MnGeTe2 (R-3m, rhombohedral) / DFT-r2SCAN / volume 25.8 Å³/atom
Ba2CuMoO6 (Cmc2_1, orthorhombic) / r²SCAN+U / volume 14.0 Å³/atom
Zn(OH)2·H2O (R3, rhombohedral) / DFT-r2SCAN / volume 9.9 Å³/atom
Ga2OF4 (P-3c1, trigonal) / DFT-r2SCAN / volume 11.2 Å³/atom
Li2InO (P-3m1, trigonal) / DFT-r2SCAN / volume 12.9 Å³/atom
Cu5(AsO4)3 (C2/c) / r²SCAN+U / volume 12.2 Å³/atom
BiTa3Se6 (P6_3/mcm, hexagonal) / DFT-HSE06 / volume 23.3 Å³/atom
CdInGaGeN4 (Pc) / DFT-r2SCAN / volume 13.2 Å³/atom
SrSi2 (P-3m1, trigonal) / DFT-r2SCAN / volume 23.4 Å³/atom [experiment: SrSi2 (P4132): volume 23.26 Å³/atom (diffraction)]
Cu6Cr3RhMo4O24 (R-3, rhombohedral) / r²SCANh / volume 10.3 Å³/atom
Sb2Se3 (P-3m1, trigonal) / r²SCAN+rVV10 / volume 27.6 Å³/atom [experiment: Sb2Se3 (Pnma): volume 26.92 Å³/atom (diffraction)]
LiGaTiGeO6 (P1) / DFT-r2SCAN / volume 10.3 Å³/atom
BN (F-43m, cubic) / DFT (LDA) / volume 5.7 Å³/atom [experiment: volume 5.91 Å³/atom (diffraction)]
Pd3Cu12Si4 (I-43d) / DFT-r2SCAN / volume 12.3 Å³/atom
HgTi2O5 (P-1) / r²SCANh / volume 12.6 Å³/atom
Si5C2N4 (P6_3cm, hexagonal) / DFT-HSE06 / volume 10.7 Å³/atom
Si17C18 (R3, rhombohedral) / DFT-r2SCAN / volume 10.2 Å³/atom
BaMg5As4 (P-3m1, trigonal) / DFT-r2SCAN / volume 23.9 Å³/atom
MgCu2-type CaAl2 / DFT-r2SCAN / volume 21.1 Å³/atom [experiment: volume 21.49 Å³/atom (diffraction)]
LaAuO2 (P6_3/mmc, hexagonal) / DFT-r2SCAN / volume 19.4 Å³/atom
Cs2Ni2W3O12 (P2_13, cubic) / r²SCAN+U / volume 16.7 Å³/atom
AlSi2As (R3m, rhombohedral) / DFT-r2SCAN / volume 21.7 Å³/atom
GeV2O7 (C2/c, monoclinic) / r²SCAN+U / volume 9.8 Å³/atom
AgGaGe2P4 (I-4, tetragonal) / DFT-r2SCAN / volume 20.6 Å³/atom